Calculated properties

Sb substituting for S (site 1 of 3) in monoclinic Ga2S3 (space group Cc) (1 in 24) was studied in DFT-PBEsol, where its net spin moment of the cell equals 0.996 μB and its largest spin moment on one atom equals 0.247 μB.
IrFe6Ru2 (space group Immm) was studied in PET-OMat-S (machine-learned potential), where its bulk modulus equals 144 GPa.
Within DFT (r2SCAN), In_W in D019 WIr3 (space group P63/mmc) (site fraction 1/6) is found to have a substitution energy of 0.87 eV.
Within DFT-PBEsol, a Cd6SSe4Te(100) slab (space group C2) (6.5 Å thin film) is found to have a calculated band gap of 1.48 eV.
FeNiZn2 (space group P4/mmm) was studied in DFT-PBEsol, where its lowest optical phonon at the zone centre (negative if imaginary) equals 144.5 cm⁻¹.
Within DFT (r2SCAN), a (110)-oriented surface of CoPt5Cu4 intermetallic (space group P4/mmm) (7.7 Å thin film) is found to have a surface energy of 2.00 J/m².
Cs3AuGe4 (space group Pmmn) was studied in hybrid DFT (HSE06), where its lattice constant a equals 7.293 Å, its lattice constant b equals 13.26 Å, its lattice constant c equals 6.186 Å, its density equals 4.921 g/cm³, its mean distance to the nearest neighbour equals 2.976 Å and its shortest distance between two atoms equals 2.547 Å. As measured, it has a = 7.179, b = 12.993, c = 6.122 Å (diffraction, on the paper's own axes).
Within DFT-PBEsol, Ba3Sr3Ca8 intermetallic (space group P-1) is found to have a density of states within about 0.4 eV of the Fermi level of 1.419 states/eV per atom.
calcium aluminum iron oxide (Ca6AlFeO2) (space group Fm-3m) was studied in LDA+U (remark: doubtful), where its net moment equals 0.27 μB per atom.
A (010)-oriented surface of sodium erbium chloride (Na3ErCl6) (space group P21/c) (7.3 Å thin film) was studied in hybrid DFT (HSE06), where its ionization potential equals 7.70 eV.
The (001) surface of Rb2CuCl2Br2 (space group Cmce) (7.1 Å film) was studied in hybrid DFT (HSE06), where its largest spin moment on one atom equals 0.584 μB.
a chalcopyrite CdSiSb2(110) slab (6.7 Å thin film) was studied in HISS, where its calculated smallest direct gap equals 0.653 eV.
Rb3TaS2Se2 (space group Fmm2) was studied in AM05, where its energy of formation equals -1.13 eV per atom.
Within PBEsol+D3(BJ), a sheet of CdI2 (space group P-3m1) (2 layers) is found to have an ionization potential of 6.35 eV.
AgSbTe (space group C2/m) was studied in DFT (LDA), where its volume equals 25.8 Å³ per atom.
Zr3Mn8Ga (space group P3m1) was studied in DFT-PBEsol (remark: doubtful), where its density of states within about 0.4 eV of the Fermi level equals 1.199 states/eV per atom, its spin polarisation near the Fermi level equals 3.02 % and its largest spin moment on one atom equals 0.827 μB.